hexagonal Sn3Ag2Ca [P6/mmm, no. 191]
functional: MS-PBEl
volume: 25.8 Å³ per atom

BaMg2SbBi [P3m1]
functional: PBEsol+D3(BJ)
harmonic mean of the directional hole effective masses: 0.200 m₀

hexagonal ZnCuAs [P63mc, no. 186], +1.6% biaxial strain in the (11-20) plane
functional: HSE12s
elastic strain energy: 3.315 meV atom⁻¹
half-trace of the in-plane stress tensor (compression negative): 1.713 GPa

tetragonal GaIrV [I4mm, no. 107]
functional: AM05
computed electronic band gap: 0.00 eV

orthorhombic BiAgNa2 [Cmcm, no. 63]
functional: r²SCAN
electron effective mass: 0.18 m₀

orthorhombic BiPO4 [Cmcm, no. 63]
functional: HSE06
formation enthalpy: -1.98 eV atom⁻¹
expt.: BiPO4 (monoclinic, P21/c): formation enthalpy -1173 kJ/mol

monoclinic Al2PdCuZr2 [C2/m, no. 12]
functional: HSE06
volume: 16.8 Å³ per atom

tetragonal MgGeN2 [I-42d, no. 122]
functional: PBEsol
formation enthalpy: -0.65 eV atom⁻¹

KO8 [I4mm]
functional: r²SCAN
cell parameter a: 5.046 Å
c: 10.70 Å
mass density: 2.037 g cm⁻³
mean NN distance: 1.392 Å

monoclinic SnSr2O2SeS [Cm, no. 8]
functional: r²SCAN+D3(BJ)-ATM
electron effective mass: 0.33 m₀

orthorhombic Al2In2P3N [Pmm2, no. 25]
functional: HSE06
computed electronic band gap: 1.26 eV

tetragonal Be2SSe [P-4m2, no. 115]
functional: PBEsol on HSE06 bands + spin-orbit coupling
electron mobility averaged over all directions at 300 K: 614.7 cm2/V·s
electron mobility perpendicular to the c axis at 300 K: 525.7 cm2/V·s
c-axis electron mobility μ_n (300 K): 792.7 cm2/V·s
orientation-averaged mobility of holes at 300 K: 227.8 cm2/V·s
hole mobility within the (001) plane at 300 K: 243.0 cm2/V·s
μ_h along c at 300 K: 197.3 cm2/V·s

orthorhombic Au2Nb5Ta3 [Amm2, no. 38]
functional: PBEsol
computed electronic band gap: 0.00 eV

monoclinic SnSi2Ge3N8 [Pm, no. 6]
functional: mBEEF
remark: doubtful
harmonic mean of the directional hole effective masses: 1.501 m₀

rhombohedral Al2Ga5PAs6 [R3m, no. 160]
functional: HISS+SOC
computed direct gap E_g,dir: 2.121 eV
harmonic mean of the directional hole effective masses: 0.193 m₀

trigonal InLiO2 [P3m1, no. 156]
functional: PET-OMAD-S (machine-learned potential)
compression modulus: 102 GPa

orthorhombic Al2GaN3 [Immm, no. 71], -1.5% biaxial strain in the (010) plane
functional: r²SCAN
volume: 8.5 Å³ per atom

tetragonal Ag2Mg2Ca [I4/mmm, no. 139], +1% biaxial strain in the (100) plane
functional: r²SCAN
lowest optical phonon frequency at Γ (imaginary shown as negative): 80.92 cm⁻¹

tetragonal CoTa5 [P4/mmm, no. 123]
functional: r²SCAN
DOS within ~0.4 eV of E_F: 0.966 states/eV per atom
ω_max(Γ) of the simulation cell: 206.4 cm⁻¹

β-Si3N4 [P63/m]
functional: HSE06
volume: 10.4 Å³ per atom
expt.: volume 10.40 Å³/atom (295 K, diffraction)

rhombohedral Sc2SbAsO6 [R3m, no. 160]
functional: PBEsol
formation enthalpy: -2.41 eV atom⁻¹

trigonal Sn3TiS6Te2 [P3m1, no. 156], -1.5% uniaxial strain along [11-20]
functional: mTASK
DOS within ~0.4 eV of E_F: 0.179 states/eV per atom

rhombohedral AlLuIn2S6 [R3, no. 146]
functional: PBEsol
remark: without LO-TO splitting
ω_max(Γ): 343 cm⁻¹

tetragonal TiCu2Ag2Te4 [I-42m, no. 121], +0.75% biaxial strain in the (001) plane
functional: PBEsol
remark: without LO-TO splitting
ω_max(Γ): 272 cm⁻¹